compound & symmetry & case & experiment & method & remark & result \\
\hline
Ta2Nb2SiC2 & R3m & +2.4% biaxial strain in the (0001) plane & - & r2SCAN & - & strain along the (0001) plane normal -2.987 % \\
Ti2TaC & P6_3/mmc & at 15 GPa & - & HSE06 & - & D(E) averaged from about 0.2 eV below to about 0.2 eV above E_F 0.596 states/eV per atom \\
YAg & Cmcm & - & - & PBEsol & - & D(E) averaged from about 0.2 eV below to about 0.2 eV above E_F 0.907 states/eV per atom; avg. Fermi velocity v_F 3.113 10⁵ m/s \\
Ga3Al5N7P & P3m1 & +1.5% shear strain between [1-100] and [0001] & - & PBEsol & - & D(E) averaged from about 0.4 eV below to about 0.4 eV above E_F 0.067 states/eV per atom; energy relative to the unstrained structure 0.636 meV/atom; τ_shear 1.121 GPa \\
C8H5ClP4 & P-1 & - & - & HSE06+D3(BJ) & doubtful: it includes the strain energy of another functional's geometry & E_f 0.24 eV per atom \\
Ba2Ag2Pd2Sb3 & I-4m2 & - & - & vdW-DF2 & - & atomic volume 31.4 A^3/atom \\
BaSbO3 & C2/m & +2.25% uniaxial strain along [001], other dimensions held & unstrained BaSbO3 (breathing-distorted cubic perovskite, Fm-3m): smallest direct gap 2.54 eV (powder, 300 K, diffuse reflectance spectroscopy) & HSE06 & - & calculated lowest direct bandgap 2.687 eV; energy relative to the unstrained structure 5.038 meV/atom; stress along the uniaxial loading direction (positive for tension) 4.853 GPa \\
Sc4Co3 & R-3m & on the lattice of Sc4Ir3 & - & SevenNet-0 (machine-learned potential) & - & elastic stiffness constant C44 34.24 GPa; isotropic Poisson ratio (VRH) 0.313; longitudinal sound velocity v_l (polycrystalline) 4.381 km/s; transverse acoustic velocity v_T in polycrystalline form 2.288 km/s; θ_D from elastic constants 284.4 K \\
Zr4IrZn3 & Pmmm & - & - & r2SCAN & doubtful: it relaxed to a cell whose proportions differ from the given one's by over 8% & atomic volume 18.2 A^3/atom \\
In2BPAs2 & Imm2 & - & - & revTPSS & - & D(E) averaged from about 0.2 eV below to about 0.2 eV above E_F 0.060 states/eV per atom \\
YScAu2Sn2 & P3m1 & - & - & PBEsol & - & calculated band gap 0.00 eV \\
MgAu8 & I4/mmm & - & - & EAM (force field) & - & frequency of the lowest Γ-point optical mode (negative values denote imaginary frequencies) 54.55 cm⁻¹ \\